First-principles data

Calculations on a (110) film of Ag4Zr (approx. thickness: 14 Å, orientation: {210} (parent cubic basis), substitution: Au for outermost Ag) with PBEsol yield an average distance from each atom to its closest neighbor of 2.828 Å, a z_max − z_min of the atomic positions of 12.69 Å and a minimum distance d_min from a substitution site to any atom in the rest of the slab of 2.741 Å.
With r²SCAN, we obtain for a (100) slab of MoNb7 (I4/mmm) (t_film = 6.9 Å) an average distance from each atom to its closest neighbor of 2.787 Å, a slab thickness between the outermost nuclei of 4.596 Å and a minimum interatomic distance of 2.734 Å.
Calculations on a (001) slab of VYGe (P4/nmm) (t_film = 7.6 Å) with r²SCAN yield an average distance from each atom to its closest neighbor of 2.689 Å, a slab thickness between the outermost nuclei of 5.148 Å and a minimum interatomic distance of 2.595 Å.
Calculations on a (100) slab of CuPtMg4 (I422) (t_film = 12.8 Å) with r²SCAN yield an average distance from each atom to its closest neighbor of 2.657 Å, a slab thickness between the outermost nuclei of 11.59 Å and a minimum interatomic distance of 2.605 Å.
With r²SCAN, we obtain for a (110) slab of SnPdAg2F8 (P-1) (t_film = 11.2 Å) an average distance from each atom to its closest neighbor of 2.040 Å, a slab thickness between the outermost nuclei of 10.40 Å and a minimum interatomic distance of 1.942 Å.
Calculations on a (101) slab of Ag4HfSc (P4/mmm) (t_film = 13.0 Å) with r²SCAN yield an average distance from each atom to its closest neighbor of 2.862 Å, a slab thickness between the outermost nuclei of 11.94 Å and a minimum interatomic distance of 2.818 Å.
Calculations on a (100) slab of NbHf4C5 (I4/m) (t_film = 3.6 Å) with r²SCAN yield an average distance from each atom to its closest neighbor of 2.152 Å, a slab thickness between the outermost nuclei of 3.160 Å and a minimum interatomic distance of 2.132 Å.
Calculations on YbLaSe3 (Cmcm) with r²SCAN (remark: doubtful: two programs disagree under PBEsol) yield an average distance from each atom to its closest neighbor of 2.816 Å, an a of 4.076 Å, a b of 13.17 Å and a mean Se–neighbor distance (2 nearest neighbors) of 2.795 Å. Measurements on YbLaSe3 (Cmcm) find a = 4.062, b = 13.094, c = 9.932 Å (diffraction, on the paper's own axes).
Calculations on the (001) surface of YAu3 (Pmmn) (10.2 Å film) with PBEsol yield an average distance from each atom to its closest neighbor of 2.859 Å, a slab thickness between the outermost nuclei of 8.114 Å and a minimum interatomic distance of 2.802 Å.
With PBEsol, we obtain for a (100) film of AlGaAu2Ca (≈8 Å thick, Al → Zn substitution at the outermost Al sites) an average distance from each atom to its closest neighbor of 2.659 Å, a z_max − z_min of the atomic positions of 6.375 Å and a minimum distance d_min from a substitution site to any atom in the rest of the slab of 2.579 Å.
Calculations on a (100) slab of NaCsPo (P4/nmm) (t_film = 8.0 Å) with HSE06 yield an average distance from each atom to its closest neighbor of 3.356 Å, a slab thickness between the outermost nuclei of 5.346 Å and a minimum interatomic distance of 3.053 Å.
With HSE06, we obtain for a (110) slab of Sn2Pb2S3Se (P4mm) (t_film = 5.9 Å) an average distance from each atom to its closest neighbor of 2.629 Å, a slab thickness between the outermost nuclei of 2.945 Å and a minimum interatomic distance of 2.547 Å.
Calculations on a (001) film of IrSbAs (thickness ≈ 9 Å, indices referred to the ordered cell, P substituted for the outermost As) with PBEsol yield an average distance from each atom to its closest neighbor of 2.412 Å, a z_max − z_min of the atomic positions of 6.973 Å and a minimum distance d_min from a substitution site to any atom in the rest of the slab of 2.242 Å.
Calculations on a (10-10) slab of Al3CuY3Ge2 (P-62m) (t_film = 12.0 Å) with PBEsol yield an average distance from each atom to its closest neighbor of 2.685 Å, a slab thickness between the outermost nuclei of 10.72 Å and a minimum interatomic distance of 2.567 Å.
With HSE06+D3, we obtain for a sheet of Bi2MgF12 (P-1) (layer count 1) an average distance from each atom to its closest neighbor of 1.975 Å, a z_max − z_min of the atomic positions of 7.617 Å, an a of 5.143 Å and a b of 5.477 Å.
With r²SCAN, we obtain for a (110) slab of CoZr2Ge (P21/m) (t_film = 9.0 Å) an average distance from each atom to its closest neighbor of 2.504 Å, a slab thickness between the outermost nuclei of 8.598 Å and a minimum interatomic distance of 2.351 Å.
Calculations on the (100) surface of orthorhombic TlO4Cl (Pnma) (9.3 Å film) with HSE06 yield an average distance from each atom to its closest neighbor of 1.683 Å, a slab thickness between the outermost nuclei of 9.099 Å and a minimum interatomic distance of 1.430 Å.
With r²SCAN, we obtain for the (110) surface of Ti3Fe2Ga (P4/mmm) (8.2 Å film) an average distance from each atom to its closest neighbor of 2.488 Å, a slab thickness between the outermost nuclei of 6.578 Å and a minimum interatomic distance of 2.324 Å.
Calculations on a (010) slab of Al2B2N3As (Cm) (t_film = 5.3 Å) with r²SCAN yield an average distance from each atom to its closest neighbor of 1.561 Å, a slab thickness between the outermost nuclei of 8.877 Å and a minimum interatomic distance of 1.301 Å.
With r²SCAN, we obtain for a (101) slab of Zr2Ge (I4/mcm) (t_film = 4.2 Å) an average distance from each atom to its closest neighbor of 2.799 Å, a slab thickness between the outermost nuclei of 2.578 Å and a minimum interatomic distance of 2.790 Å.
With HSE06, we obtain for a (010) slab of double perovskite lanthanum cobalt manganite (P21/c) (t_film = 5.4 Å) an average distance from each atom to its closest neighbor of 1.960 Å, a slab thickness between the outermost nuclei of 4.612 Å and a minimum interatomic distance of 1.798 Å.
Calculations on the (100) surface of Hf2Co2Au (P4/mbm) (3.5 Å film) with r²SCAN yield an average distance from each atom to its closest neighbor of 2.607 Å, a slab thickness between the outermost nuclei of 2.161 Å and a minimum interatomic distance of 2.538 Å.
Calculations on the (100) surface of Sr2MnO3Cl (P4/nmm) (3.9 Å film) with r²SCAN yield an average distance from each atom to its closest neighbor of 2.204 Å, a slab thickness between the outermost nuclei of 3.172 Å and a minimum interatomic distance of 1.852 Å.
With r²SCAN, we obtain for a (100) slab of Co2La2Mg (C2/m) (t_film = 8.7 Å) an average distance from each atom to its closest neighbor of 2.555 Å, a slab thickness between the outermost nuclei of 6.719 Å and a minimum interatomic distance of 2.177 Å.
Calculations on a (001) slab of SnCu8 (I4/mmm) (t_film = 7.4 Å) with r²SCAN yield an average distance from each atom to its closest neighbor of 2.491 Å, a slab thickness between the outermost nuclei of 6.353 Å and a minimum interatomic distance of 2.469 Å.
Calculations on a (10-11) slab of SnAu2In2 (P-3m1) (t_film = 10.1 Å) with r²SCAN yield an average distance from each atom to its closest neighbor of 2.761 Å, a slab thickness between the outermost nuclei of 8.792 Å and a minimum interatomic distance of 2.643 Å.
Calculations on a (10-10) slab of Sn2Sc6Si (P-62m) (t_film = 19.9 Å) with r²SCAN yield an average distance from each atom to its closest neighbor of 2.873 Å, a slab thickness between the outermost nuclei of 18.15 Å and a minimum interatomic distance of 2.744 Å.
Calculations on a (100) slab of VNbO5 (P4/nmm) (t_film = 6.8 Å) with HSE06 yield an average distance from each atom to its closest neighbor of 1.713 Å, a slab thickness between the outermost nuclei of 6.441 Å and a minimum interatomic distance of 1.565 Å.
With r²SCAN, we obtain for a (001) slab of ScYAs (P4/nmm) (t_film = 15.5 Å) an average distance from each atom to its closest neighbor of 2.932 Å, a slab thickness between the outermost nuclei of 13.17 Å and a minimum interatomic distance of 2.900 Å.
With r²SCAN, we obtain for a (001) slab of Mg2NF (I41/amd) (t_film = 5.0 Å) an average distance from each atom to its closest neighbor of 2.090 Å, a slab thickness between the outermost nuclei of 3.127 Å and a minimum interatomic distance of 2.082 Å.
Calculations on the (10-10) surface of Ba5Ca (P-62m) (19.1 Å film) with r²SCAN (remark: doubtful: the cells may differ in a second way, such as a distortion that only some of them made, so their differences needn't come from the stated change) yield an average distance from each atom to its closest neighbor of 4.312 Å, a slab thickness between the outermost nuclei of 18.41 Å and a minimum interatomic distance of 4.256 Å.
Calculations on the (110) surface of Zr5Ru4Ni (P4/mmm) (9.1 Å film) with r²SCAN yield an average distance from each atom to its closest neighbor of 2.691 Å, a slab thickness between the outermost nuclei of 7.049 Å and a minimum interatomic distance of 2.582 Å.